formula	space group	system	lab value	functional	result
Pt2NiCu3	C2/m	(110) surface, 10.1 Å film	-	GAM	near-Fermi-level density of states (DOS, window half-width ≈ 0.2 eV) 0.766 states/eV per atom
Al4In2P5Sb	No. 8	-	-	GW (G0W0 from r²SCAN)	computed largest eigenvalue gap in the neighborhood of the Fermi level 1.075 eV; computed ε(lowest unoccupied) − ε(highest occupied) 1.075 eV
LaAgZn2	Pnma	(100) surface, 10.5 Å film	-	r²SCAN	work function 3.16 eV
dizirconium silicide (Zr2Si)	No. 140	-	volume 19.29 Å³/atom (diffraction)	r²SCAN	volume 19.4 Å³ per atom
2H-niobium disulfide	-	-	-	MS-B86bl	near-Fermi-level density of states (DOS, window half-width ≈ 0.4 eV) 0.709 states/eV per atom
AuTi4AsN2	No. 187	-	-	optB88-vdW	near-Fermi-level density of states (DOS, window half-width ≈ 0.4 eV) 0.539 states/eV per atom
Cd5STe4	No. 119	neutral interstitial tellurium (Te(i)), 30-atom cell	-	r²SCAN	greatest distance moved by any host atom 1.408 Å
CdRb2F2Cl2	No. 139	-	-	LDA	hole effective mass (harmonic mean over directions) 3.944 m_0